Calculated properties

Within HSE06, InGaN2 (R3m, rhombohedral) is found to have an atomic volume of 13 Å³ per atom.
Within r2SCAN, Ir4P4Te3S (R3, rhombohedral) (-1.5% biaxial strain in the (0001) plane) is found to have an E_strained − E_unstrained of 7.892 meV atom⁻¹ and a mean in-plane normal stress in the tension-positive convention of -4.837 GPa.
Within HLE16, Sr2HfS4 (I4/mmm, tetragonal) is found to have a threshold energy for strong absorption (10 per micrometer) of 2.362 eV, a R(589 nm) of 24.91 %, a refractive index at 589 nm of 2.982, an imaginary refractive index (589 nm) of 0.168, a refractive index at 193 nm of 2.277 and an imaginary refractive index (193 nm) of 1.571.
Within TASK, Rb3KS2 (P-4m2, tetragonal) is found to have a directionally averaged hole effective mass (harmonic mean) of 3.372 m₀.
barium metatantalate (P-31m, trigonal) (-3% biaxial strain in the (11-20) plane) was studied in mBJ, where its calculated smallest valence-to-conduction band gap at the same k-point equals 5.853 eV. When unstrained BaTa2O6 (tetragonal, P4/mbm) is measured, the band gap is 3.8 eV.
Within HSE06, Ga4PAsSb2 (Pmm2, orthorhombic) (-0.75% uniaxial strain along [010]) is found to have a calculated bandgap of 0.7 eV.
Within HSEsol, Sn2Pt2S7Te (Cm) is found to have a calculated bandgap of 1.1 eV.
Within WC, PtPdNi2Si2 (P4mm, tetragonal) is found to have a calculated bandgap of 0.0 eV.
ScLa2Y (I-4m2) was studied in r²SCAN+SOC (remark: doubtful: the average over energy may be far from the value at the Fermi level itself, and can even change the other way), where its density of states within about 0.2 eV of the Fermi energy equals 1.815 states/eV per atom.
lithium oxide (P4_2/mnm, tetragonal) (-3.6% biaxial strain in the (110) plane, other dimensions held) was studied in HSE06, where its calculated smallest valence-to-conduction band gap at the same k-point equals 5.069 eV.
rhombohedral Bi (R-3m) (+0.8% biaxial strain in the (11-20) plane) was studied in PBEsol, where its lowest ω_opt(Γ) (< 0 if imaginary) equals 67.63 cm⁻¹.
Within HSE06, Nb2AlMo (P4/mmm, tetragonal) (remark: doubtful: it includes the strain energy of another functional's geometry) is found to have a heat of formation of -0.2 eV per atom.
Within PBEsol, CoRh3Sn8 (P422, tetragonal) (remark: without LO-TO splitting) is found to have a highest-frequency Γ mode without LO–TO splitting of 238 cm⁻¹.
Within HSE06, NaInGeO4 (I-4, tetragonal) is found to have an atomic volume of 16 Å³ per atom.
KMg4Sb3 (P4/mmm, tetragonal) was studied in PET-MAD-S 1.6+D3(BJ) (machine-learned potential), where its heat of formation equals -0.6 eV per atom.
Within LDA, TiV2RuN4 (P-3m1, trigonal) (remark: doubtful: it includes the strain energy of another functional's geometry) is found to have a heat of formation of -1.4 eV per atom.
NaLiLaYTe4 (P2/m, monoclinic) was studied in LDA, where its ΔH_mix relative to Li2LaYTe4 (P2/m) and Na2LaYTe4 (P2/m) equals -1.972 meV atom⁻¹.
Lu2Sn (P6_3/mmc, hexagonal) was studied in SevenNet-0 (machine-learned potential) (remark: without LO-TO splitting), where its highest-frequency Γ mode without LO–TO splitting equals 109 cm⁻¹.
Within PET-OMat-S (machine-learned potential), Mg2InAl3O8 (R-3m, rhombohedral) is found to have a K0 of 162 GPa.
Fe2Ni3 (I4/mmm, tetragonal) was studied in PBEsol, where its density of states within about 0.2 eV of the Fermi energy equals 0.729 states/eV per atom, its spin polarization P close to the Fermi level equals -42.00 % and its maximum local spin moment equals 2.594 Bohr magnetons.
IrPt (P4/nmm, tetragonal) was studied in PET-OMAD-S (machine-learned potential), where its K0 equals 305 GPa. As measured, Ir0.5Pt0.5 (fcc solid solution, Fm-3m) has a bulk modulus of 321 GPa (300 K, synchrotron XRD in diamond anvil cell).
Within HSE06, BeGeN2 (I-42d, tetragonal) is found to have an atomic volume of 9 Å³ per atom.
Hf2SnS2Se4 (P3m1, trigonal) (-1% uniaxial strain along [11-20]) was studied in r²SCAN+D3(BJ), where its lowest ω_opt(Γ) (< 0 if imaginary) equals 17.32 cm⁻¹.
Within LDA, selenium (C2/m, monoclinic) (at 1 GPa) is found to have a density of states within about 0.2 eV of the Fermi energy of 0.572 states/eV per atom and a ⟨vF⟩ of 6.301 10⁵ m/s.